With vdW-DF2, we obtain for rhombohedral In5Ga2PSb6 (space group R3m) an atomic volume of 36.4 Å³ per atom. With HSE, we obtain for trigonal Zn2Hg2SSe3 (space group P3m1) an enthalpy of formation of -0.55 eV atom⁻¹. Calculations on tetragonal Mn2IrCo2PdGa2 (space group P-4m2) (P = 8 GPa) with DFT-LDA yield an electronic density of states near the Fermi level (within about 0.2 eV) of 0.482 states/eV per atom, a spin polarization around the Fermi energy of 34.03 % and a largest local magnetic moment (spin contribution) of 3.073 μB. In the lab, unstrained C14H14N4O6 (P-1) shows a volume of 9.08 Å³/atom (100 K, diffraction). Calculations on triclinic C14H14N4O6 (space group P-1) (uniaxially strained by -2.4% along [010]) with rVV10 yield an atomic volume of 8.8 Å³ per atom. Calculations on rhombohedral In3Al2N2P3 (space group R3m) with GGA-PBEsol yield an atomic volume of 19.1 Å³ per atom. Calculations on tetragonal Ir4Rh5Ni (space group P4/mmm) (uniaxially strained by -1% along [001]) with r²SCAN yield an electronic density of states near the Fermi level (within about 0.2 eV) of 1.184 states/eV per atom, an E(ε) − E(0) of 1.334 meV per atom and an axial stress under uniaxial loading (tensile positive) of -3.201 GPa. Calculations on CsMg3CdSb3 (space group Pmm2) with MACE-MPA-0 (machine-learned potential) yield a G_H of 11.29 GPa, a Young's modulus (Voigt–Reuss–Hill average) of 29.22 GPa, a Poisson's ratio ν_H in the Hill approximation of 0.294, a v_L (polycrystal) of 3.010 km s⁻¹, a polycrystalline shear wave velocity of 1.625 km s⁻¹ and an elastic Debye temperature θ_D of 168.1 K. With HSE, we obtain for orthorhombic La2InTe (space group Cmcm) an electronic density of states near the Fermi level (within about 0.2 eV) of 0.470 states/eV per atom. Calculations on CuMo8 (space group I4/mmm) with GGA-PBEsol yield an elastic stiffness c33 of 429.8 GPa, an elastic stiffness c44 of 97.39 GPa, a Poisson's ratio ν_H in the Hill approximation of 0.349, a v_L (polycrystal) of 6.049 km s⁻¹, a polycrystalline shear wave velocity of 2.913 km s⁻¹ and an elastic Debye temperature θ_D of 395.4 K. Calculations on TlNiInF6 (space group P312) (on the lattice of TlNiGaF6) with r²SCAN yield a total magnetic moment per atom of 0.22 μB per atom. Calculations on orthorhombic AgAu2Pb (space group Cmc21) with WC yield an atomic volume of 19.9 Å³ per atom. Calculations on monoclinic CH4As2Te (space group P21/c) with HSE06+D3(BJ) yield a CBM effective mass of 0.87 m0.